crystal; space group; system; theory; remark; result; experiment
HfReSe3Te; P3m1; -; rVV10; -; incompressibility 37 GPa; -
Ca₂CuO₃ (dicalcium cuprate); Immm; pressure: 10 GPa; DFT (r2SCAN); -; "unit-cell edge length a 3.129 Å; lattice constant b 3.716 Å; length of lattice vector c 11.90 Å; crystallographic density Dx 4.600 g/cm³; average nearest-neighbor distance 2.010 Å; shortest Ca–neighbor distance in the first coordination shell 2.257 Å"; "Ca2CuO3 (Immm): a = 3.259, b = 3.779, c = 12.239 Å (diffraction, on the paper's own axes); Ca2CuO3 (Immm) at ambient pressure: density 4.21 g/cm³ (single crystal, X-ray density)"
Cs2SnIClBr2; Pm; -; DFT (PBEsol); -; lowest zone-center optical phonon frequency (negative if imaginary) -105.0 cm^-1; -
naphthalene (C₁₀H₈); -; -; r2SCAN+rVV10; -; electron band mass 3.21 m_e; -
ordered LaAu₂ZnAl₀.₅Ga₀.₅; C222; under +5.4% shear between [100] and [010]; MACE-MPA-0 (machine-learned potential); -; "elastic strain energy 5.075 meV/atom; stress in shear 1.415 GPa"; -
ZrRuCoGa; F-43m; -; DFT (PBEsol); without LO-TO splitting; highest phonon wavenumber at q = 0 (without LO–TO splitting) 227 cm^-1; -
RbSc5Te8; C2/m; -1% uniaxial strain along [100]; DFT (r2SCAN); -; cell volume per atom 32.1 A^3/atom; -
carbon dioxide-III; -; +2.25% biaxial strain parallel to (010); PET-MAD-S 1.6+D3(BJ) (machine-learned potential); without LO-TO splitting; highest phonon wavenumber at q = 0 (without LO–TO splitting) 2303 cm^-1; CO2 (alpha-CO2 (cubic), Pa-3): highest zone-centre phonon 2344 cm⁻¹ (film, 65 K, infrared transmission spectroscopy)
MoP (molybdenum monophosphide); P-6m2; -; hybrid DFT (HSE06); -; cell volume per atom 14.1 A^3/atom; volume 14.35 Å³/atom (diffraction)
Nb₅In₁₁; P4mm; -; DFT (r2SCAN); -; ΔEf 0.03 eV/atom; -
GdSn3; P4/mmm; -0.5% uniaxial strain along [110]; DFT (PBEsol); -; cell volume per atom 25.0 A^3/atom; unstrained GdSn3 (Pm-3m): volume 25.46 Å³/atom (diffraction)
Ag7Mg; Fmmm; -; PET-OMAD-S (machine-learned potential); without LO-TO splitting; highest phonon wavenumber at q = 0 (without LO–TO splitting) 229 cm^-1; -
FeRh₄AuGa₂; P4/mmm; +1.5% biaxial strain parallel to (001); DFT-LDA; -; "N(E) within ~0.2 eV of EF 0.736 states/eV per atom; electron spin polarization in an energy window around EF -3.12 %; max. atomic spin moment ms 3.033 μ_B; E_MCA (positive: easy axis, negative: easy plane) 0.074 meV/atom; magnetocrystalline anisotropy energy density (positive for an easy axis) 0.877 MJ/m³; μ_orb of the most magnetic element 0.069 μ_B"; -
ordered LiGaSe₁.₅Te₀.₅; C2; -; hybrid DFT (HSE06); -; ΔEf -0.97 eV/atom; -
Ga₃BN₂P₂; P3m1; -; hybrid DFT (HSE06); doubtful: it includes the strain energy of another functional's geometry; ΔEf -0.30 eV/atom; -
MnAgGa₂; P4/mmm; -; MACE-MPA-0 (machine-learned potential); -; "second-order elastic constant C44 7.64 GPa; VRH Poisson's ratio 0.393"; -
NbMnAl; P6₃/mmc; magnetic moments reversed on every other (11-20) plane; hybrid DFT (HSE06); -; "N(E) within ~0.4 eV of EF 0.500 states/eV per atom; max. atomic spin moment ms 3.957 μ_B; E − EFM (FM-initialized reference) 213.8 meV per Mn atom"; -
Nb₃Mo₂Cu₂; R3m; pressure: 4.5 GPa; DFT (r2SCAN); -; theoretical band gap Eg 0.00 eV; -
YNiAlGa; Cmc2₁; -; PBEsol+DMFT; -; "long-time d-shell moment in the paramagnet (maximum over sites) 0.028 μ_B; highest instantaneous on-site magnetic moment of the d electrons 0.992 μ_B; quasiparticle mass renormalisation 1.055"; -
Co2Rh3Al3; P4/mmm; -; PET-OMat-S (machine-learned potential); -; lowest zone-center optical phonon frequency (negative if imaginary) 97.95 cm^-1; -
BaAgN; C2/c; +1.2% [010] uniaxial strain; DFT (PBEsol); -; "elastic strain energy 0.535 meV/atom; uniaxial stress (tension positive) 0.705 GPa"; -
Co₃Pd; P-6m2; -; r2SCAN+rVV10; -; cell volume per atom 11.9 A^3/atom; -
MoClI₃; P6₃mc; -; rev-vdW-DF2; -; cell volume per atom 40.2 A^3/atom; -
NbAs₂ (niobium diarsenide); C2/m; -2% biaxial strain parallel to (100); SevenNet-l3i5+D3(BJ) (machine-learned potential); -; cell volume per atom 17.4 A^3/atom; unstrained NbAs2 (C2/m): volume 18.01 Å³/atom (295 K, diffraction)
Ba₂ScAgO₄; P4/mmm; -; DFT (r2SCAN); -; electron band mass 1.54 m_e; -
Cu₄IrNiAl₆; P4mm; -; r2SCAN+rVV10; -; cell volume per atom 12.7 A^3/atom; -
ZrCoGa5; P4/mmm; -; PET-OMat-S (machine-learned potential); -; cell volume per atom 16.4 A^3/atom; -
Cd3Hg2Se2Te3; Cm; +0.8% biaxial strain in the (001) plane; DFT (r2SCAN); -; cell volume per atom 33.1 A^3/atom; -
La₃ScPt₄; P4/mmm; same cell size and shape as Ca₃ScPt₄; DFT (r2SCAN); -; "GH 27.26 GPa; E_Hill 77.42 GPa; second-order elastic constant C11 176.5 GPa; second-order elastic constant C12 140.2 GPa; second-order elastic constant C13 153.9 GPa; second-order elastic constant C33 229.7 GPa"; -
ordered ZrNbTa₂Si₀.₅Ge₁.₅; I4mm; -0.8% [001] uniaxial strain; DFT (r2SCAN); -; "unit-cell edge length a 5.380 Å; length of lattice vector c 14.67 Å; crystallographic density Dx 10.46 g/cm³; average nearest-neighbor distance 2.707 Å; shortest Ge–neighbor distance in the first coordination shell 2.696 Å; longest Ge–neighbour distance in the first coordination sphere 2.783 Å"; -
C₄H₉NO₄Se; Pc; -; r2SCAN+D3(BJ)-ATM; -; cell volume per atom 9.7 A^3/atom; -
Fe₁₄CoNi; I4/mmm; +2% biaxial strain parallel to (001); PBEsol+SOC; -; magnetic moment 2.26 μB per atom; -